Simulation summary

Crystal & Space group & System & expt. & Method & Remark & Volume [Å³/atom] \\
\hline
orthorhombic ordered W0.5Mo0.5 & Cmme, no. 67 & +1.6% isotropic strain within the (001) plane & - & EAM (force field) & - & 16 \\
monoclinic ordered Ni2Ge0.5Si0.5 & C2/m, no. 12 & - & - & PBE & - & 11 \\
tetragonal Co2Ni3Si10 & I4/mmm, no. 139 & - & - & PBEsol & - & 13 \\
orthorhombic HfSiO4 (hafnium(IV) silicate) & Cmmm, no. 65 & +1.5% axial strain in the [001] direction & unstrained HfSiO4 (I41/amd): volume = 10.73 Å³/atom (diffraction) & PBEsol & - & 10 \\
rhombohedral FeVO3 & R3c, no. 161 & - & - & r²SCAN & - & 10 \\
orthorhombic Ti3SiO8 & Cmmm, no. 65 & - & - & MACE-MPA-0 (machine-learned potential) & - & 10 \\
trigonal InAl2As3 & P3m1, no. 156 & - & - & r2SCAN+rVV10 & - & 21 \\
rhombohedral LaBiFe2O6 & R3, no. 146 & +2% isotropic strain within the (0001) plane & - & PBE & - & 13 \\
wurtzite zinc monoxide & P6_3mc, no. 186 & +2% axial strain in the [1-100] direction & unstrained ZnO (P63mc): volume = 11.80 Å³/atom (diffraction) & Tersoff (force field) & - & 12 \\
trigonal Cs2AuScCl6 & P-3m1, no. 164 & - & - & PBEsol & - & 28 \\
PrFe2GaBi & I4mm & - & - & SevenNet-l3i5 (machine-learned potential) & doubtful: it relaxed to a cell whose proportions differ from the given one's by over 8% & 20 \\
TiWSi4 & Amm2 & - & - & PBEsol & - & 14 \\